Computed values

ordered Zr₀.₂₅Ti₀.₇₅Se₂ (R-3m) | r2SCAN+D3(BJ) | mass density: 5.119 g cm⁻³ | mean NN distance: 2.569 Å | lattice parameter a: 7.201 Å | c lattice constant: 18.78 Å | average distance from the Se site to its 3 nearest neighbors: 2.584 Å
CsSrI₃ (Cmcm) | r2SCAN | mass density: 4.114 g cm⁻³ | mean NN distance: 3.402 Å | lattice parameter a: 4.855 Å | b-axis length: 16.07 Å | c lattice constant: 12.44 Å | average distance from the Sr site to its 6 nearest neighbors: 3.296 Å; vs expt.: a = 4.815, b = 15.784, c = 12.378 Å (on the paper's own axes); CsSrI3 (Cmcm): density 4.25 g/cm³ (single crystal, Eu-doped)
Ga8PAs6Sb (R3m) | r2SCAN | mass density: 5.199 g cm⁻³ | mean NN distance: 2.447 Å | lattice parameter a: 4.030 Å | c lattice constant: 79.03 Å | average distance from the Ga site to its 4 nearest neighbors: 2.469 Å
Cs₂AuAs (Cmcm) | r2SCAN | mass density: 6.035 g cm⁻³ | mean NN distance: 3.099 Å | lattice parameter a: 11.14 Å | b-axis length: 7.818 Å | c lattice constant: 6.797 Å | average distance from the Cs site to its 15 nearest neighbors: 4.021 Å
BeMg₃Se₂Te₂ (Pmm2) | r2SCAN | mass density: 3.783 g cm⁻³ | mean NN distance: 2.562 Å | lattice parameter a: 4.190 Å | b-axis length: 4.232 Å | c lattice constant: 12.26 Å | average distance from the Mg site to its 4 nearest neighbors: 2.665 Å
HgSe (P4₂/mnm) | r2SCAN | mass density: 7.457 g cm⁻³ | mean NN distance: 2.634 Å | lattice parameter a: 7.537 Å | c lattice constant: 4.383 Å | mean Se–neighbor distance (4 nearest neighbors): 2.685 Å; vs expt.: HgSe (tiemannite, F-43m): density 8.19 g/cm³
Zr₆Al₂GaN₃ (C2/m) | r2SCAN | mass density: 6.052 g cm⁻³ | mean NN distance: 2.439 Å | lattice parameter a: 5.622 Å | b-axis length: 9.729 Å | c lattice constant: 7.392 Å | lattice angle β of the conventional cell: 104.6 °
ordered Mg₀.₅Zn₀.₅SiO₃ (I222) | r2SCAN | mass density: 2.878 g cm⁻³ | mean NN distance: 1.682 Å | lattice parameter a: 5.455 Å | b-axis length: 9.438 Å | c lattice constant: 10.84 Å | mean Zn–neighbor distance (4 nearest neighbors): 1.944 Å